Calculated properties

With r2SCAN, we obtain for the neutral Co vacancy (V_Co) (site 2 of 2) in MoCo6Al in P-6m2 (24-atom cell, from the pure elements) (remark: doubtful) a formation enthalpy of 1.6 eV.

With r²SCAN+D3(BJ)+SOC, we obtain for the neutral Au vacancy (V_Au) in ZrAuAl2 in P4/mmm (32-atom cell, from the pure elements) a formation enthalpy of 2.7 eV.

With SevenNet-0 (machine-learned potential), we obtain for BaPbOsO6 in C2 a cell volume per atom of 17 Å3/atom.

With r2SCAN, we obtain for HfCu2 in P6/mmm a unit-cell edge length a of 4.235 angstrom and a unit cell dimension c of 2.855 angstrom.

With HSE06, we obtain for the (10-10) surface of Sr6ZnBi2 in P-62m (7.6 Å film) (remark: doubtful: it includes the strain energy of another functional's geometry) a surface formation energy of 0.4 J m-2.

With PET-OMat-S (machine-learned potential), we obtain for In substituting for Sc in Sc2ZrN2 in R-3m (1 in 14) a ΔE_sub of 1.6 eV.

With r2SCAN, we obtain for Mo2Zn in P-3m1 a unit-cell edge length a of 4.437 angstrom, a unit cell dimension c of 2.657 angstrom, a mass per unit volume of 9.431 g/cm³, an avg. NN distance r_NN of 2.656 angstrom and a min. internuclear distance of 2.655 angstrom.

Calculations on ordered Sr2ZnSb0.5P1.5 in Cm with HSE06 yield a cell volume per atom of 27 Å3/atom.

Calculations on Pb on the In site (Pb_In) (site 1 of 3) in In6GaAs7 in I-4m2 (1 in 12) with HSE06 yield a ΔE_sub of 1.5 eV.

With PBEsol, we obtain for antiperovskite Sr3GeO in Pnma a unit-cell edge length a of 7.087 angstrom, a lattice parameter b of 10.02 angstrom, a unit cell dimension c of 7.066 angstrom, a mass per unit volume of 4.654 g/cm³, an avg. NN distance r_NN of 2.662 angstrom and a min. internuclear distance of 2.537 angstrom. Experimentally, it has a = 7.133, b = 10.097, c = 7.145 Å (diffraction, on the paper's own axes).

With MACE-MPA-0 (machine-learned potential), we obtain for Fe6Al2B in P-62m a G_Hill of 65.41 GPa, a modulus of elasticity (Hill average) of 172.3 GPa, a stiffness matrix element C11 of 219.8 GPa, a stiffness matrix element C12 of 121.0 GPa, a stiffness matrix element C13 of 124.2 GPa and a stiffness matrix element C33 of 233.7 GPa.

With PBEsol, we obtain for a neutral Pd antisite on the P site (Pd_P) in ScPdP in Pnma (24-atom cell, from the pure elements) a formation enthalpy of 2.6 eV.